First-principles data

rhombohedral S3TeW2 (space group No. 160), temperature: 300 by r2SCAN+rVV10 -> lattice thermal conductivity along c at 300 K by the Boltzmann equation in r2SCAN 2.31 W/(m K)
tetragonal Ga5PSb4 (space group No. 82), temperature: 300 by r²SCAN -> lattice thermal conductivity along c at 300 K by the Boltzmann equation in r2SCAN 18.30 W/(m K)
monoclinic AsAuTe (space group No. 15), temperature: 300 by r2SCAN+rVV10 -> lattice thermal conductivity along c at 300 K by the Boltzmann equation in r2SCAN 4.59 W/(m K)
HfCl2 (space group P63/mmc), temperature: 300 by r2SCAN+D4 -> lattice thermal conductivity along c at 300 K by the Boltzmann equation in r2SCAN 0.91 W/(m K), rise in the lattice thermal conductivity in r2SCAN with dispersion forces at 300 K with one isotope of each element 9.4 %
cubic barium strontium mercury germanide BaSrHgGe (space group No. 216), temperature: 300 by r²SCAN -> lattice thermal conductivity along c at 300 K by the Boltzmann equation in r2SCAN 0.66 W/(m K)
tetragonal aluminum tantalum oxide AlTaO4 (space group No. 109), temperature: 300 by r²SCAN -> lattice thermal conductivity along c at 300 K by the Boltzmann equation in r2SCAN 10.67 W/(m K) [observed: AlTaO4 (C2/m): thermal conductivity = 3.9 W/(m K) (polycrystal, 94.5% dense, 298 K, laser flash with DSC heat capacity)]
orthorhombic BeO3Si (space group No. 39), temperature: 300 by r²SCAN -> lattice thermal conductivity along c at 300 K by the Boltzmann equation in r2SCAN 43.58 W/(m K)
rhombohedral nickel palladium oxide Ni3PdO8 (space group No. 166), temperature: 300 by r²SCAN -> lattice thermal conductivity along c at 300 K by the Boltzmann equation in r2SCAN 94.30 W/(m K), rise in the lattice thermal conductivity in r2SCAN at 300 K with one isotope of each element 12.3 %
orthorhombic Cu2GeO3 (space group No. 36), temperature: 300 by r²SCAN -> lattice thermal conductivity along c at 300 K by the Boltzmann equation in r2SCAN 4.15 W/(m K)
Ru2ZrGe (space group Fm-3m), temperature: 300 by r2SCAN+rVV10 -> lattice thermal conductivity along c at 300 K by the Boltzmann equation in r2SCAN 19.62 W/(m K), rise in the lattice thermal conductivity in r2SCAN with dispersion forces at 300 K with one isotope of each element 25.9 %
rhombohedral B6O12Te (space group No. 148), temperature: 300 by r²SCAN -> lattice thermal conductivity along c at 300 K by the Boltzmann equation in r2SCAN 4.90 W/(m K)
CaFe2O4-type BaDy2O4, temperature: 300 by r²SCAN -> lattice thermal conductivity along c at 300 K by the Boltzmann equation in r2SCAN 3.76 W/(m K)
BaPo (space group P63/mmc), temperature: 300 by r2SCAN+rVV10 -> lattice thermal conductivity along c at 300 K by the Boltzmann equation in r2SCAN 2.96 W/(m K)
NbBO4 (space group I41/amd), temperature: 300 by r²SCAN -> lattice thermal conductivity along c at 300 K by the Boltzmann equation in r2SCAN 46.14 W/(m K), ratio of the lattice thermal conductivity to the linear expansion at 300 K in r2SCAN 11.57 MW/m
Ca3Al2C2O2 (space group R-3m), temperature: 300, grain: 20 by r²SCAN -> lattice thermal conductivity along c at 300 K by the Boltzmann equation in r2SCAN 10.74 W/(m K)
orthorhombic CdPbS4Si (space group No. 43), temperature: 300 by r2SCAN+rVV10 -> lattice thermal conductivity along c at 300 K by the Boltzmann equation in r2SCAN 0.51 W/(m K)
monoclinic magnesium beryllium selenide MgBe2Se3 (space group No. 9), temperature: 300, grain: 20 by r2SCAN+rVV10 -> lattice thermal conductivity along c at 300 K by the Boltzmann equation in r2SCAN 19.31 W/(m K)
rhombohedral magnesium scandium niobium oxide Mg2ScNbO6 (space group No. 146), temperature: 300 by r²SCAN -> lattice thermal conductivity along c at 300 K by the Boltzmann equation in r2SCAN 9.03 W/(m K)
tetragonal beryllium zinc antimonide BeZnSb4 (space group No. 76), temperature: 300 by r²SCAN -> lattice thermal conductivity along c at 300 K by the Boltzmann equation in r2SCAN 8.14 W/(m K)
rhombohedral CdGa4N4O (space group No. 160), temperature: 300 by r²SCAN -> lattice thermal conductivity along c at 300 K by the Boltzmann equation in r2SCAN 17.67 W/(m K)
hexagonal dysprosium tantalum sulfide DyTa3S6 (space group No. 182), temperature: 300 by r²SCAN -> lattice thermal conductivity along c at 300 K by the Boltzmann equation in r2SCAN 5.38 W/(m K)
tetragonal AgGaP4Si2 (space group No. 82), temperature: 300, grain: 50 by r²SCAN -> lattice thermal conductivity along c at 300 K by the Boltzmann equation in r2SCAN 14.37 W/(m K), share of the lattice thermal conductivity in r2SCAN at 300 K that is left in grains of 50 nm 24 %
rhombohedral B2BeO4 (space group No. 148), temperature: 300 by r²SCAN -> lattice thermal conductivity along c at 300 K by the Boltzmann equation in r2SCAN 125.34 W/(m K)
tetragonal B2BeP4Si (space group No. 82), temperature: 300 by r²SCAN -> lattice thermal conductivity along c at 300 K by the Boltzmann equation in r2SCAN 159.30 W/(m K)